First-principles data

## 15R-SiC (space group R3m), -1.6% uniaxial strain along [1-100]
mBJ results
computed E_g^dir: 4.216 eV
experiment: unstrained SiC (cubic, F-43m): smallest direct gap = 6.0 eV (300 K)

## Sc7Fe2Te2 (space group Imm2)
r2SCAN meta-GGA results
DOS near E_F (about ±0.4 eV): 0.689 states/eV per atom
spin polarisation in the vicinity of the Fermi level: -3.12 %
largest atomic spin magnetic moment: 1.886 μ_B

## copper cobalt tin selenide (CuCoSnSe4) (space group No. 74), (001) biaxial strain, ε = +1%
AM05 results
DOS near E_F (about ±0.4 eV): 0.409 states/eV per atom

## ZrPo (space group P63/mmc), +1.5% uniaxial strain along [1-100]
HSE06 hybrid DFT results
volume per atom: 25.7 Å³/atom
experiment: unstrained ZrPo (P63/mmc): volume = 24.30 Å³/atom (diffraction)

## ordered MoSe1.5Te0.5 (space group No. 160)
HSE06 hybrid DFT results
electron effective mass: 0.64 mₑ

## C8H20AsLiO4 (space group No. 15)
LC-ωPBE results
computed VBM–CBM gap: 6.71 eV

## intermetallic Cu4AgAl5 (space group No. 123), ε_[110] = -1.2%, uniaxial
HSE06 hybrid DFT results
DOS near E_F (about ±0.2 eV): 0.251 states/eV per atom
strain-induced change in total energy: 0.484 meV atom⁻¹
axial stress under uniaxial loading (tensile positive): -0.783 GPa

## Ca3NiMnO6 (space group R-3c)
GGA-PBEsol results
remark: not the ground state
magnetization M: 0.45 Bohr magnetons per atom

## FeCu2 (space group P21/m), +1.5% shear strain between [100] and [010]
EAM (force field) results
remark: not the ground state
strain-induced change in total energy: 0.535 meV atom⁻¹
tangential stress: 0.961 GPa

## As5B4Sc (space group No. 82)
GGA-PBEsol results
volume per atom: 15.9 Å³/atom

## BaSiO3 (space group P212121), at 1.5 GPa
r2SCAN meta-GGA results
computed E_g^dir: 5.609 eV

## intermetallic Pt16ZrBi (space group No. 12)
PET-OMat-S (machine-learned potential) results
volume per atom: 16.3 Å³/atom

## samarium copper oxide (SmCuO3) (space group No. 221)
GGA-PBEsol results
magnetization M: 0.98 Bohr magnetons per atom

## S4Se2Sn2W (space group No. 1), chemically ordered, P1
PET-OMat-S (machine-learned potential) results
remark: doubtful: it includes the strain energy of another functional's geometry
formation enthalpy: -0.37 eV/atom

## tantalum diselenide (TaSe2) (space group No. 166), ε_[1-100] = +0.8%, uniaxial
MS1 results
DOS near E_F (about ±0.2 eV): 0.542 states/eV per atom
mean Fermi velocity ⟨v_F⟩: 4.969 10⁵ m/s

## ordered Mg0.2Zn0.8O (space group No. 71)
MACE-MPA-0 (machine-learned potential) results
formation enthalpy: -1.72 eV/atom

## intermetallic Co2AgCu (space group No. 166), ↑↑↓↓ spin order
GGA-PBEsol results
DOS near E_F (about ±0.4 eV): 1.470 states/eV per atom
largest atomic spin magnetic moment: 1.372 μ_B

## W2VS5Te (space group P3m1)
DFT-LDA results
magnetization M: 0.00 Bohr magnetons per atom

## wolframite-type MgWO4 (space group P2/c), -1.5% uniaxial strain along [010], other dimensions held
HSE06 hybrid DFT results
computed E_g^dir: 5.039 eV
strain-induced change in total energy: 2.108 meV atom⁻¹
axial stress under uniaxial loading (tensile positive): -3.688 GPa
experiment: unstrained MgWO4 (wolframite, monoclinic, P2/c): band gap = 4.06 eV

## LaMn2NSi (space group No. 63), uniaxial strain ∥ [100]: +1.5%, transverse dimensions constant
HSE06 hybrid DFT results
largest atomic spin magnetic moment: 3.935 μ_B

## intermetallic Co2NiGa3 (space group No. 123), (001) biaxial strain, ε = -0.5%
rVV10 results
DOS near E_F (about ±0.2 eV): 0.490 states/eV per atom

## C5H5ClIAs (space group No. 11)
HSE06+D3(BJ) results
computed E_g^dir: 3.256 eV

## rubidium silver bromide (RbAg3Br6) (space group No. 65)
r2SCAN meta-GGA results
formation enthalpy: -0.80 eV/atom

## hafnium iron germanide (Hf2FeGe) (space group No. 63)
GGA-PBEsol results
volume per atom: 16.4 Å³/atom